First-principles data

Crystal, Space group, System, Theory, Remark, Result, observed
SiGe5, #119, pressure: 4.5 GPa, HSE06@PBE, -, calculated minimum direct energy gap 0.919 eV, -
Ga5P4As, #82, -, GFN1-xTB (tight binding), -, stiffness matrix element C44 45.07 GPa; polycrystalline Poisson's ratio ν (Hill average) 0.273; calculated Vickers hardness (empirical relation) 5.396 GPa; longitudinal wave velocity of the polycrystalline aggregate 5.351 km s⁻¹; S-wave velocity of the polycrystalline material 2.991 km s⁻¹; elastic-constant Debye temperature T_D 349.8 K, -
YLuAl2O6, #164, (0001) in-plane biaxial strain of +1%, MACE-MPA-0 (machine-learned potential), -, energy difference ΔE with respect to the unstrained lattice 1.508 meV/atom; mean in-plane stress σ_∥ (positive = tensile) 2.038 GPa, -
trigonal tellurium, #154, "+3.6% [0001] uniaxial strain, lateral dimensions fixed", r2SCAN+rVV10, doubtful: the gap is so narrow that the bands may be crossed or inverted, calculated minimum direct energy gap 0.128 eV, unstrained Te (P3121): band gap 0.33 eV (298 K)
MnP-type iron(III) phosphide, #62, -, DFT-LDA, "doubtful: the average over energy may be far from the value at the Fermi level itself, and can even change the other way", density of states within about 0.4 eV of the Fermi energy 0.483 states/eV per atom, -
TaSiC2, #186, under +5.4% shear between [1-100] and [11-20], MACE-MPA-0 (machine-learned potential), -, energy difference ΔE with respect to the unstrained lattice 8.532 meV/atom; τ_shear 4.046 GPa, -
rock-salt boron nitride, -, -, DFT (PBE), -, calculated minimum direct energy gap 5.832 eV, "BN (hexagonal (layered), P63/mmc): smallest direct gap 6.42 eV (film, 300 K, photocurrent excitation spectroscopy)"
InGa2AlO6, #8, +3% uniaxial deformation along [010], DFT (r2SCAN), -, calculated E_gap 2.85 eV, -
indium triphosphide, #166, pressure: 2 GPa, DFT (PBE), -, density of states within about 0.2 eV of the Fermi energy 0.129 states/eV per atom, -
CuAlI3Br, #8, pressure: 0.5 GPa, DFT-LDA, -, calculated minimum direct energy gap 0.731 eV, -
NbWMo2Si8, I-4m2, -, DFT (PBEsol), -, average volume per atom 13.6 Å³/atom, -
MgZn2S2Te, #44, -, MACE-MPA-0 (machine-learned potential), -, enthalpy of formation -0.81 eV/atom, -
HfS2, Pa-3, -, GW (G₀W₀@PBE), -, calculated E_gap 1.11 eV, HfS2 (C6): band gap 1.96 eV (indirect)
B1 germanium carbide, -, -, revPBE, doubtful: it includes the strain energy of another functional's geometry, ΔE relative to R-3m 760.3 meV/atom, -
Pd2Ni2GeSi3, Pm, -, SCAN, doubtful: it includes the strain energy of another functional's geometry, enthalpy of formation -0.49 eV/atom, -
IrRhCo2, #8, -, optB86b-vdW, -, net spin moment 0.55 μ_B/atom, -
zinc-blende cadmium(II) selenide, -, (001) in-plane biaxial strain of +1%, bond-order (force field), -, average volume per atom 27.8 Å³/atom, unstrained CdSe (P63mc): volume 28.05 Å³/atom (diffraction)
Hf2NbCr2N5, #160, (0001) in-plane biaxial strain of -3%, DFT-LDA, -, average volume per atom 9.5 Å³/atom, -
Cu4BN2Cl, #123, -, PET-OMAD-S (machine-learned potential), -, stiffness matrix element C11 147.8 GPa; stiffness matrix element C12 106.4 GPa; stiffness matrix element C13 91.38 GPa; stiffness matrix element C33 170.0 GPa; stiffness matrix element C44 -24.23 GPa, -
AuSn8Sb, #21, -, PET-OMAD-S (machine-learned potential), without LO-TO splitting, highest Γ-point phonon frequency 135 1/cm, -
B2 CoAl, Pm-3m, -, DFT (r2SCAN), -, density of states within about 0.2 eV of the Fermi energy 0.346 states/eV per atom; polarization-averaged intraband plasma energy 3.821 eV; direction-averaged ρλ 19.52 10⁻¹⁶ Ω m², -
TiTaCo6, #123, -, SevenNet-0 (machine-learned potential), -, bulk modulus 198 GPa, -
ScAlN2, #123, -, DFT (PBEsol), -, calculated E_gap 0.60 eV, -
In4Te2SeS, -, "sheet, +1.5% uniaxial strain along a shortest lattice vector, other dimensions held", HSE06@PBE, -, calculated E_gap 1.55 eV, -
Cr4Ir7Sn6, #229, -, DFT (PBE), -, net spin moment 0.82 μ_B/atom, -
zirconium(IV) telluride, #164, -, PBE+D3(BJ), -, average volume per atom 28.4 Å³/atom, -
Sn2GeSi, #115, (001) in-plane biaxial strain of +0.5%, GFN1-xTB (tight binding), -, energy difference ΔE with respect to the unstrained lattice 0.299 meV/atom; mean in-plane stress σ_∥ (positive = tensile) 0.366 GPa, -
MgZnO2, P3m1, +3% biaxial strain in the (0001) plane, DFT (PBE), -, unit-cell parameter a 3.399 Å; c-axis lattice parameter 5.018 Å; mass per unit volume 4.024 g/cm³; mean nearest-neighbour distance 2.018 Å; shortest O–neighbor distance in the first coordination shell 2.015 Å; maximum distance from O to its first-shell neighbors 2.030 Å, -
CsCl-type iron monoaluminide, -, -, DFT (PBE), -, average volume per atom 11.9 Å³/atom, volume 12.32 Å³/atom (diffraction)
TiNbO4, #29, (100) in-plane biaxial strain of -3.6%, DFT (r2SCAN), doubtful, energy difference ΔE with respect to the unstrained lattice 23.43 meV/atom; mean in-plane stress σ_∥ (positive = tensile) -7.498 GPa, -
Ni4SiPd3, #6, -, DFT (PBEsol), -, average volume per atom 12.1 Å³/atom, -
PbHgSe2, #156, -, rVV10, -, enthalpy of formation -0.19 eV/atom, -